Calculated properties

| Crystal | Space group | Case | Functional | Remark | Result | experiment |
|---|---|---|---|---|---|---|
| alpha-molybdenum(IV) telluride | - | uniaxial ε_[0001] = -1.5%, ε⊥ = 0 | r²SCAN+rVV10 | - | strain energy per atom 1.002 meV atom⁻¹; σ (uniaxial, tension positive) -0.740 GPa | - |
| WSi2C3 | Imm2 | +0.75% uniaxial strain along [001] | r2SCAN | - | lowest zone-center optical phonon frequency (negative if imaginary) 181.5 cm-1 | - |
| monoclinic BGaP₄Sc₂ | Pm | - | PET-OMat-S (machine-learned potential) | - | lowest zone-center optical phonon frequency (negative if imaginary) 60.13 cm-1 | - |
| CuAu-ordered copper aluminium diselenide | P4̄m2 | uniaxial ε_[110] = +1.6%, ε⊥ = 0 | HSE06+D3 | without LO-TO splitting | maximum zone-center phonon frequency (no LO-TO splitting) 380 cm-1 | - |
| antiperovskite InLa₃O | Pm3̄m | - | MACE-MPA-0 (machine-learned potential) | without LO-TO splitting | maximum zone-center phonon frequency (no LO-TO splitting) 243 cm-1 | - |
| CaGa3Al4 | P4/mmm | on the lattice of SrGa3Al4 | r2SCAN | - | mean distance to the closest neighbouring atom 2.692 angstrom; ⟨d⟩ from the Ca site to its 16 NNs 3.424 angstrom | - |
| orthorhombic Ba₂CdSr₂Zn | Amm2 | - | PET-MAD-S 1.6 (machine-learned potential) | - | mean atomic volume 42 Å^3/atom | - |
| orthorhombic Hf₃N₄W | Cmmm | - | HISS | - | computed band-gap energy 0.0 eV | - |
| monoclinic HfLa₂MgO₆ | C2/m | - | PBEsol | - | average electron effective mass 1.26 mₑ | - |
| cubic cesium tetrahydroborate (CsBH₄) | F4̄3m | - | PBEsol | - | mean atomic volume 16 Å^3/atom | - |
| trigonal Al₅N₆Sc | P3m1 | - | PBEsol | - | static εr 10 | - |
| trigonal BaCa₂O₂S₂Sr | P3m1 | - | r2SCAN | - | mass density 3.380 g/cc; mean distance to the closest neighbouring atom 2.393 angstrom; unit-cell parameter a 4.186 angstrom; lattice parameter c 12.99 angstrom; mean distance between the Ca site and its first-shell neighbors 2.138 angstrom | - |
| rhombohedral hexaboron monoxide (B₆O) | R3̄m | - | PBEsol+D3(BJ) | - | computed min. direct gap 1.878 eV | - |
| hexagonal niobium monotelluride (NbTe) | P6̄m2 | - | HSE12 | - | density of states within about 0.4 eV of the Fermi energy 0.496 states/eV per atom | - |
| chalcopyrite copper gallium disulfide | I4̄2d | -1.5% (001) biaxial strain | PBEsol | - | mean atomic volume 18 Å^3/atom | unstrained CuGaS2 (I-42d): volume = 18.75 Å³/atom (diffraction) |
| zinc-blende aluminium arsenide | F4̄3m | [001], [110] shear strain component = +1.2% | HSE06 | - | computed min. direct gap 2.832 eV | unstrained AlAs (zincblende, F-43m): smallest direct gap = 3.03 eV (300 K, excitonic gap, high impurity content, photoluminescence) |
| rhombohedral Al₂As₈Ga₃In₃ | R3m | - | PBEsol | - | shear modulus (VRH average) 33.74 GPa; Young's modulus (Voigt–Reuss–Hill average) 85.93 GPa; single-crystal elastic constant C11 113.1 GPa; single-crystal elastic constant C12 40.51 GPa; single-crystal elastic constant C13 34.01 GPa; single-crystal elastic constant C33 125.9 GPa | - |
| tetragonal Cl₄Cs₂RbTl | I4/mmm | uniaxial [001] strain of -1% | r2SCAN | - | computed band-gap energy 4.4 eV | - |
| K2ZrTaO6 | Fm-3m | - | PBEsol | - | K0 167 GPa | - |
| Ti2NAs | R3m | - | r²SCAN+SOC | - | E_f -1.4 eV per atom | - |
| Sn2Ta3SbO12 | P1 | - | vdW-DF-cx | doubtful: it includes the strain energy of another functional's geometry | mixing energy relative to SnSb₂O₆ and SnTa₂O₆ in the C2/c structure -7.341 meV atom⁻¹ | - |
| tetragonal Cu₂HgPbS₄ | I4̄2m | - | PBEsol | - | E_f -0.2 eV per atom | - |
| tetragonal Ba₂IrO₄ | I4/mmm | uniaxial [110] strain of -1.5% | MACE-MPA-0 (machine-learned potential) | - | strain energy per atom 1.475 meV atom⁻¹; σ (uniaxial, tension positive) -1.991 GPa | - |
| tetragonal Ru₅Si₄W | P4/mmm | - | HSE06 | doubtful | density of states within about 0.2 eV of the Fermi energy 0.212 states/eV per atom | - |